First-principles data

## ZrNb₂CN₂ in P3m1, #156
PET-OMAD-S (machine-learned potential) results
atomic volume: 11 Å³ per atom

## SnGe₃ in P3m1, #156, +1% [0001] uniaxial strain
LDA results
atomic volume: 25 Å³ per atom

## Ru (ruthenium) in Fm3̄m, #225
RPBE results
atomic volume: 14 Å³ per atom
lab value: Ru (P63/mmc): volume 13.55 Å³/atom (diffraction)

## TlAlNP in R3m, #160
LDA results
atomic volume: 17 Å³ per atom

## Mo₂S₃Te in P3m1, #156
PBE+D3(BJ) results
atomic volume: 19 Å³ per atom

## Ti₉Nb in P6̄m2, #187, +3% [0001] uniaxial strain
r²SCAN results
atomic volume: 18 Å³ per atom

## TiSiC₂ in P6₃mc, #186
PET-MAD-S 1.6+D3(BJ) (machine-learned potential) results
atomic volume: 12 Å³ per atom

## HfCo₂ in Fd3̄m, #227
GGA-PBEsol results
atomic volume: 13 Å³ per atom
lab value: volume 13.68 Å³/atom (diffraction)

## In₂AlN₃ in P3m1, #156
PET-OMAD-S (machine-learned potential) results
atomic volume: 14 Å³ per atom

## D019 Ti₃Ga in P6₃/mmc, #194
PET-OMat-S (machine-learned potential) results
atomic volume: 16 Å³ per atom
lab value: volume 16.54 Å³/atom (diffraction)

## wurtzite cadmium selenide in P6₃mc, #186, +1% [0001] uniaxial strain
PET-OMat-S (machine-learned potential) results
atomic volume: 30 Å³ per atom
lab value: unstrained CdSe (P63mc): volume 28.05 Å³/atom (diffraction)

## GeSi₃C₄ in Pmm2, #25, -1% biaxial strain parallel to (001)
LDA results
atomic volume: 11 Å³ per atom

## Ti3O5 in C2/m, +1% biaxial strain in the (100) plane
r²SCAN results
atomic volume: 11 Å³ per atom
lab value: unstrained Ti3O5 (C2/m): volume 10.93 Å³/atom (diffraction)

## SnSi₂O₆ in C2, #5, +1% [100] uniaxial strain
rigid-ion Morse (force field) results
atomic volume: 15 Å³ per atom

## Cd2SSe in P4/mmm, +1.6% uniaxial strain along [001]
GGA-PBEsol results
atomic volume: 21 Å³ per atom

## TiSi (titanium monosilicide) in Cmmm, #65
GGA-PBE results
atomic volume: 15 Å³ per atom

## Si₃Ge₂Sn in P3m1, #156, +2% [11̄00] uniaxial strain
GFN1-xTB (tight binding) results
atomic volume: 24 Å³ per atom

## BaNbO2S in P4/mmm
GGA-PBE results
atomic volume: 17 Å³ per atom

## WSiC2 in Cm, +0.5% uniaxial strain along [100]
GGA-PBEsol results
atomic volume: 12 Å³ per atom

## Si₁₁C in Pm, #6, +0.5% biaxial strain parallel to (001)
GFN1-xTB (tight binding) results
atomic volume: 20 Å³ per atom

## Ta₂NbW₂C₅ in C2/m, #12
r²SCAN results
atomic volume: 11 Å³ per atom

## Rb₄ZrPtBr₁₂ in P3̄m1, #164
SevenNet-0 (machine-learned potential) results
atomic volume: 37 Å³ per atom

## W₆Mo in Fmmm, #69, +2% biaxial strain parallel to (010)
EAM (force field) results
atomic volume: 16 Å³ per atom

## Ge₂Sb₂Te₅ (GST) in P1̄, #2, ordered P1̄ structure with 61% unlike-atom pairs
GGA-PBEsol results
atomic volume: 30 Å³ per atom